zinc-blende HgTe, -1% axial strain in the [110] direction by r²SCAN => energy relative to the unstrained cell 0.363 meV/atom, uniaxial stress, positive in tension -0.351 GPa
Ni5In in P-62m by r²SCAN (remark: doubtful: the result may have an error that comes from the set-up or the analysis) => lowest optical phonon at the zone centre (negative if imaginary) -120.5 cm⁻¹
MgGa2 in C2/c by GGA-PBEsol => density 4.953 g/cm³, mean distance to the nearest neighbour 2.851 Å, lattice constant a 8.726 Å, lattice constant b 5.069 Å, lattice constant c 6.542 Å, β of the conventional cell 130.6 °
GaB3Sb2As2 in Cm, +1% axial strain in the [010] direction by r²SCAN => longest distance from B to its first shell of neighbours 2.384 Å, mean transverse strain -0.154 %
Ga7N2P4As in R3m by HSE => formation energy -0.3 eV per atom
CaAg5Si in P4/mmm by SCAN => density of states within about 0.2 eV of the Fermi level 0.311 states/eV per atom
3R-TaSe2 in R3m, under an applied pressure of 4 GPa by r2SCAN+D3(BJ) => density of states within about 0.2 eV of the Fermi level 0.740 states/eV per atom, mean Fermi velocity 2.945 10⁵ m/s
La2Ag2ZnHgGa4 in C222 by r²SCAN => density 8.215 g/cm³, mean distance to the nearest neighbour 2.706 Å, lattice constant a 6.266 Å, lattice constant b 10.73 Å, lattice constant c 6.242 Å, mean distance from Zn to its 4 nearest neighbours 2.567 Å
Ti2AuC in R3m by HSE12s => density of states within about 0.2 eV of the Fermi level 0.809 states/eV per atom, mean Fermi velocity 2.138 10⁵ m/s
NaMoCl6 in R-3, +3% axial strain in the [0001] direction by GGA-PBEsol => lowest optical phonon at the zone centre (negative if imaginary) 52.59 cm⁻¹
LaSc2Mg3 in P4/mmm by LDA => density of states within about 0.2 eV of the Fermi level 0.957 states/eV per atom
RaAs2O6 in P-31m by HSE => calculated band gap 5.1 eV
KSrRhF6 in P312, +0.5% (11-20) biaxial strain by r²SCAN => energy relative to the unstrained cell 0.146 meV/atom, mean in-plane stress, positive in tension 0.282 GPa
BaSnV2O8 in P-3m1 by BEEF-vdW => volume 17 Å³ per atom
RuAsP in Pmn2_1, +3% (001) biaxial strain, out-of-plane dimension fixed by rev-vdW-DF2 => calculated band gap 0.4 eV; vs measured: unstrained RuAsP (phase not stated): band gap 0.8 eV
Ge2C3 in C2/m, on the lattice of Si2C3 by GFN1-xTB (tight binding) => calculated band gap 0.9 eV
ScTaO4 in Cmmm by GGA-PBEsol (remark: doubtful: two programs disagree under PBEsol) => lowest optical phonon at the zone centre (negative if imaginary) 28.29 cm⁻¹
Ni5Si in Cmmm by PBEsol+SOC => density of states within about 0.2 eV of the Fermi level 1.252 states/eV per atom, largest spin moment on one atom 0.057 μB, largest orbital moment on one atom, in size 0.004 μB
Bi2As3P3S12 in Pm by rVV10 => electron effective mass 0.29 electron masses
hexagonal Fe3Sn by GGA-PBEsol => volume 13 Å³ per atom; vs measured: volume 13.98 Å³/atom (diffraction)
ZnIn2Se4 in Fd-3m by r²SCAN => volume 25 Å³ per atom; vs measured: ZnIn2Se4 (I-4): volume 26.60 Å³/atom (diffraction)
FeCoNi2 in P4/mmm, +1% (001) biaxial strain by HISS (remark: doubtful: it relaxed to a cell whose proportions differ from the given one's by over 8%) => calculated band gap 0.0 eV
W2S5O in C2/m by PET-MAD-S 1.6 (machine-learned potential) (remark: doubtful: it relaxed to a cell whose proportions differ from the given one's by over 8%) => transverse speed of sound in a polycrystal 2.350 km/s, elastic Debye temperature 263.7 K
Sr2ZnO2Br2 in C2/m by DD-RSH-CAM => calculated band gap 6.5 eV